Simulation summary

DFT (PBEsol) predicts that ordered TiTa$_{0.5}$Nb$_{0.5}$Ru$_{2}$ (space group #123) (+1.6% biaxial strain in the (001) plane) (remark: doubtful) has a density of states within about 0.2 eV of the Fermi energy of 0.799 states/eV per atom and a strain energy of 6.441 meV/atom.
PET-OMAD-S (machine-learned potential) predicts that Al2NP (space group P3m1) (at 4.5 GPa) has a mean atomic volume of 14.4 A^3/atom.
DFT (PBEsol) gives LuNi2Si2 (space group I4/mmm) (-1% biaxial strain in the (001) plane) a frequency of the lowest Γ-point optical mode (negative values denote imaginary frequencies) of 142.7 1/cm.
DFT (r2SCAN) gives Rb$_{2}$TeBrF$_{6}$ (space group #225) a mean atomic volume of 23.9 A^3/atom.
In experiments on Mg3Sb2 (P-3m1), the volume is 26.18 Å³/atom (diffraction). DFT (PBEsol) gives alpha-magnesium antimonide a mean atomic volume of 25.8 A^3/atom.
SevenNet-l3i5 (machine-learned potential) predicts that Co$_{2}$Ni$_{3}$Si$_{10}$ (cobalt nickel silicide) (space group #166) (-0.8% biaxial strain in the (0001) plane) has a mean atomic volume of 13.0 A^3/atom.
DFT (PBEsol) predicts that AgCd$_{2}$InS$_{4}$ (silver cadmium indium sulfide) (space group #31) (on the lattice of AgCd2GaS4) has an average nearest-neighbor distance of 2.442 angstrom and a mean In-site bond distance (CN = 4) of 2.431 angstrom.
DFT (r2SCAN) gives LaPb$_{2}$NbO$_{6}$ (lanthanum lead niobium oxide) (space group #38) (remark: doubtful: it includes the strain energy of another functional's geometry) an enthalpy of formation of -2.41 eV atom⁻¹.
DFT (r2SCAN) gives Cd5ZnSSe5 (space group Cm) (+2.4% uniaxial strain along [010]) a m$_{e}$* of 0.10 m₀.
DFT (PBEsol) predicts that SrPbHfTiO6 (space group Pmm2) (-3.6% uniaxial strain along [100]) has a harmonic mean of the directional hole effective masses of 0.505 m₀, a strain energy of 12.38 meV/atom and an applied uniaxial stress (σ > 0 for tension) of -8.194 GPa.
LDA+SOC predicts that ordered GaP$_{0.5}$As$_{0.5}$ (space group #31) (-2% biaxial strain in the (001) plane) has a m$_{e}$* of 0.07 m₀.
DFT (PBEsol) gives a 2D slab of ScSb$_{3}$Te$_{6}$ (remark: doubtful) a conduction band minimum below the vacuum level of 4.56 eV.